DFT results

## indium orthovanadate-III
AM05 results
average volume per atom: 13.7 Å3/atom
experiment: volume 13.53 Å³/atom (diffraction)

## orthorhombic Tl₂H₂I₃Br [Fmm2, no. 42], biaxially strained by +1% in the (001) plane, cell otherwise fixed
HSE06 results
calculated minimum direct band gap: 3.001 eV

## RhNiCuSn [F-43m], on the lattice of RhNiCuGa
AM05 results
remark: doubtful
total magnetic moment per atom: 0.00 μ_B/atom

## cubic MgTiCuZn [F-43m, no. 216], (110)-plane biaxial strain: +1%
AM05 results
DOS near EF (about ±0.2 eV): 0.542 states/eV per atom
⟨vF⟩: 4.073 10⁵ m/s
total energy per atom referenced to zero strain: 1.914 meV per atom
avg. in-plane stress (+ = tension): 2.129 GPa

## Y3Ir2CuAl3 [P-62m]
r2SCAN+rVV10 results
ΔHf: -0.79 eV per atom

## monoclinic aluminum orthophosphate [P2/c, no. 13]
r2SCAN results
calculated minimum direct band gap: 6.139 eV

## cubic HfV₃C₄ [Pm-3m, no. 221]
GFN1-xTB (tight binding) results
average volume per atom: 9.6 Å3/atom

## FePt2Pd [P4/mmm]
r2SCAN results
remark: not the ground state
total magnetic moment per atom: 1.03 μ_B/atom

## monoclinic Cd₃Sn₂ZnO₆ [C2, no. 5]
HSE06 results
remark: doubtful
average electron effective mass: 0.99 m₀

## monoclinic AlGaSSe₂ [Cm, no. 8]
DD-r2SCANH results
calculated energy gap: 2.87 eV

## beta1-Cu3Al [Fm-3m], +2% uniaxial strain along [001]
PET-OMAD-S (machine-learned potential) results
remark: without LO-TO splitting
highest Γ-point phonon frequency: 291 1/cm

## rhombohedral In₆GaAlAs₈ [R3m, no. 160], same cell size and shape as In₆GaAlP₈
LDA results
remark: doubtful: the gap is so narrow that the bands may be crossed or inverted
calculated energy gap: 0.03 eV